Q: What does r2SCAN give for monoclinic PtPdSe2S2 in P21 (remark: doubtful: it includes the strain energy of another functional's geometry)?
A: The energy of formation is -0.34 eV per atom.

Task: estimate the LDA result for orthorhombic Sn5S2Se2Te in Imm2 (-0.75% isotropic strain within the (010) plane).
Answer: theoretical band gap 0.00 eV

Q: What does r2SCAN give for monoclinic MgZnSi2O6 in C2/c?
A: The mean electron mass is 0.47 electron masses.

Q: What does vdW-DF2 give for PtSeTe in P3m1 (at 1.5 GPa) (remark: doubtful: it relaxed to a cell whose proportions differ from the given one's by over 8%; without LO-TO splitting)?
A: The top optical phonon is 175 cm⁻¹.

Task: estimate the PBE result for ZnTe (biaxially strained by +3.6% in the (001) plane, cell otherwise fixed).
Answer: hole mass (harmonic mean over directions) 0.144 m_e, energy relative to the unstrained cell 20.37 meV/atom and mean in-plane stress, positive in tension 2.939 GPa
In the lab, unstrained ZnTe (zincblende, F-43m) shows a hole mass of 0.6 m_e.

Q: What does PBEsol give for MoPt in P-3m1?
A: The density of states within about 0.2 eV of the Fermi level is 1.075 states/eV per atom.

Task: estimate the PET-OMat-S (machine-learned potential) result for Sc3In2AlN6 in C2/m (+3% biaxial strain in the (001) plane, other dimensions held).
Answer: energy relative to the unstrained cell 26.98 meV/atom and mean in-plane stress, positive in tension 11.56 GPa

Task: estimate the PBE result for GaAs (at 4 GPa).
Answer: volume 22.4 Å³ per atom
Experimentally, GaAs (F-43m) at ambient pressure has a volume of 22.59 Å³/atom (diffraction).

Task: estimate the PBE result for a 2D sheet of ordered InSe0.5S0.5 (remark: doubtful).
Answer: ionization potential 6.39 eV

Q: What does PBEsol give for B1 ScN (+1% axial strain in the [001] direction)?
A: The density is 4.351 g/cm³, the mean distance to the nearest neighbour is 2.232 Å, the shortest distance from Sc to its first shell of neighbours is 2.232 Å, the longest distance from Sc to its first shell of neighbours is 2.259 Å and the mean transverse strain is -0.196 %.
When unstrained ScN (cubic, Fm-3m) is measured, the density is 4.21 g/cm³ (theoretical (fully dense) density).

Task: estimate the PET-OMAD-S (machine-learned potential) result for monoclinic Cd6TeS2Se3 in Cm.
Answer: energy of formation -0.45 eV per atom

Task: estimate the AM05 result for tetragonal Na2Mg2CS in P4mm.
Answer: energy of formation -0.15 eV per atom